DFT results

In the lab, SnZnCu2S4 (I-4) shows a formation enthalpy of -468 kJ/mol (at 298 K, by reaction calorimetry from simple sulphides). Within r2SCAN meta-GGA, kesterite-type SnZnCu₂S₄ is found to have a formation energy of -0.57 eV/atom.
Within r2SCAN meta-GGA, Ti₂₆Zr₂₇C₅₄Se (No. 2) (ISPIN = 1) is found to have a formation energy of -0.85 eV/atom.
Within HSE06 hybrid DFT, InZn₂SbO₆ (No. 146) is found to have a formation energy of -1.52 eV/atom.
GaInTe (No. 11) was studied in r2SCAN meta-GGA, where its formation energy equals -0.21 eV/atom.
Zn₄AuZr (No. 191) was studied in r2SCAN meta-GGA, where its formation energy equals -0.30 eV/atom.
CaMg3Si4O12 (C2) was studied in r2SCAN+rVV10, where its formation energy equals -3.17 eV/atom.
Within r2SCAN meta-GGA, Ni₃Te₂ (No. 11) is found to have a formation energy of -0.15 eV/atom.
Cu₃Sr₆N₅ (No. 105) was studied in r2SCAN meta-GGA, where its formation energy equals -0.62 eV/atom.